{"formula": "YCuZn", "sg": "Pnma", "xc": "r²SCAN", "V/N [Å3/atom]": 18.5}
{"formula": "monoclinic Ti3Co5P4", "sg": "#6", "xc": "r²SCAN", "V/N [Å3/atom]": 11.8}
{"formula": "monoclinic LaNiAl", "sg": "#14", "xc": "r²SCAN", "V/N [Å3/atom]": 21.2}
{"formula": "PmSm4N5", "sg": "I4", "xc": "r²SCAN", "V/N [Å3/atom]": 16.2}
{"formula": "tetragonal Hf3NbRh2", "sg": "#123", "xc": "r²SCAN", "V/N [Å3/atom]": 18.0}
{"formula": "rhombohedral Cs4Y3ScSe8", "sg": "#166", "xc": "r2SCAN+rVV10", "V/N [Å3/atom]": 31.2}
{"formula": "tetragonal Ba2Pt4AgAs3", "sg": "#115", "xc": "r²SCAN", "V/N [Å3/atom]": 21.3}
{"formula": "C6H7BrN2O3Pb", "sg": "P21/c", "experiment": "volume = 12.17 Å³/atom (296 K, diffraction)", "xc": "r2SCAN+rVV10", "V/N [Å3/atom]": 11.7}
{"formula": "monoclinic Y2OBr3", "sg": "#12", "xc": "r2SCAN+rVV10", "V/N [Å3/atom]": 25.1}
{"formula": "triclinic C10H9F2N3O", "sg": "#2", "xc": "r2SCAN+rVV10", "V/N [Å3/atom]": 9.4}
{"formula": "cubic CrFe6Ge", "sg": "#200", "xc": "r²SCAN", "V/N [Å3/atom]": 12.3}
{"formula": "rhombohedral Sc2Ir3Sn2", "sg": "#160", "xc": "r²SCAN", "V/N [Å3/atom]": 18.4}
{"formula": "Ba8Zn2In3", "sg": "P2/m", "xc": "r²SCAN", "V/N [Å3/atom]": 41.4}
{"formula": "hexagonal Y3IrAl3SnSi", "sg": "#174", "xc": "r²SCAN", "V/N [Å3/atom]": 20.5}
{"formula": "orthorhombic NbMo5", "sg": "#65", "xc": "r²SCAN", "V/N [Å3/atom]": 16.0}
{"formula": "orthorhombic SrCrN3", "sg": "#63", "xc": "r²SCAN", "V/N [Å3/atom]": 13.9}
{"formula": "Nd3Bi7", "sg": "Immm", "xc": "r2SCAN+rVV10", "V/N [Å3/atom]": 31.8}
{"formula": "orthorhombic ZrNi5Si2", "sg": "#71", "xc": "r²SCAN", "V/N [Å3/atom]": 12.4}
{"formula": "monoclinic Cs2U3(HPO3)4(PO4)2", "sg": "#12", "xc": "r2SCAN+U", "V/N [Å3/atom]": 15.8}
{"formula": "cubic Tl2CuGeCl6", "sg": "#225", "xc": "r²SCAN", "V/N [Å3/atom]": 24.3}
{"formula": "monoclinic RbNaCd3O4", "sg": "#8", "xc": "r²SCAN", "V/N [Å3/atom]": 17.0}
{"formula": "monoclinic Na2Gd2MgSi4O12F2", "sg": "#14", "experiment": "volume = 12.16 Å³/atom (diffraction)", "xc": "r²SCAN", "V/N [Å3/atom]": 12.1}
{"formula": "orthorhombic Y3IrSn", "sg": "#63", "xc": "r²SCAN", "V/N [Å3/atom]": 27.1}
{"formula": "tetragonal Y4RuIr3", "sg": "#139", "xc": "r²SCAN", "V/N [Å3/atom]": 19.8}